Calculated properties

DFT (PBEsol) run on ruthenium(IV) oxide (space group P42/mnm), [110] axis strained uniaxially by +0.75% finished: λep = 1.127, conduction-electron mean free path at 300 K = 4.241 nm
DFT (PBEsol) run on ZnSe (space group Cmc21) finished: Debye temperature ΘD from the average sound velocity = 271.2 K; vs lab value: ZnSe (F-43m): Debye temperature 271 K (calorimetric, extrapolated to 0 K)
HSE06@PBE run on wurtzite zinc oxide, ε_biax = -1% in the (0001) plane finished: computed direct band gap = 2.576 eV; vs lab value: unstrained ZnO (wurtzite, P63mc): band gap 3.2 eV
DFT (PBEsol) run on RuCu2Al (space group F-43m) finished: VRH Poisson's ratio = 0.357
r²SCAN+rVV10 run on half-Heusler TiPdGe finished: mean atomic volume = 17 Å³ per atom; vs lab value: TiPdGe (P-62m): volume 15.52 Å³/atom (293 K, diffraction)
DFT (PBEsol) run on ScAl2N3 (space group P3m1) finished: c13 = 92.47 GPa, c33 = 372.3 GPa, c44 = 28.33 GPa, VRH Poisson's ratio = 0.346, isotropic aggregate VP = 8.784 km/s, transverse wave speed cT in a polycrystalline solid = 4.266 km/s
PW91+SOC run on PtCu2 (space group P-3m1) finished: DOS near EF (about ±0.2 eV) = 0.359 states/eV per atom, ⟨vF⟩ = 7.745 10⁵ m/s
DFT (PBEsol) run on W4Nb (space group R-3m) finished: c33 = 459.0 GPa, c44 = 146.0 GPa, Drude plasma energy ħω_p averaged over directions = 7.236 eV, basal-plane Drude plasma energy ħω_p = 7.179 eV, Drude plasma frequency for light polarized along c = 7.348 eV, ρ0λ averaged over transport directions = 8.895 10⁻¹⁶ Ω m²
PET-OMAD-S (machine-learned potential) run on Nb3V (space group Fm-3m) finished: mean atomic volume = 16 Å³ per atom
DFT (PBEsol) run on germanium-I finished: lattice parameter a = 5.671 Å, ρ_calc = 5.289 g/cc, ⟨dNN⟩ = 2.456 Å; vs lab value: a = 5.658 Å (diamond, table headed low temperature), density 5.36 g/cm³ (diamond cubic)
RPBE run on zinc-blende gallium phosphide (space group F-43m) finished: electron band mass = 0.09 m₀; vs lab value: electron mass 0.35 m_e (zincblende)
DFT (PBEsol) run on TiIrAl2 (space group I-4m2) finished: bulk modulus B0 = 175 GPa
DFT (r2SCAN) run on RbO3Cl (space group R3m) finished: formation energy per atom = -0.8 eV/atom; vs lab value: formation enthalpy -392.4 kJ/mol (298 K)
DFT (PBEsol) run on CaAlSiH (space group P3m1), ε_biax = -1% in the (0001) plane finished: lattice parameter a = 4.080 Å, c lattice constant = 4.592 Å, ρ_calc = 2.412 g/cc, ⟨dNN⟩ = 2.077 Å, distance from aluminum to the closest atom in its first coordination shell = 1.760 Å, maximum first-shell bond length around aluminum = 1.760 Å; vs lab value: unstrained CaAlSiH (P3m1): a = 4.133, c = 4.761 Å (powder)
PBE0@PBE run on CaCd2As2 (space group P-3m1) finished: computed energy gap = 1.6 eV
DFT (r2SCAN) run on Al4P3N (space group R3m) finished: formation energy per atom = -0.7 eV/atom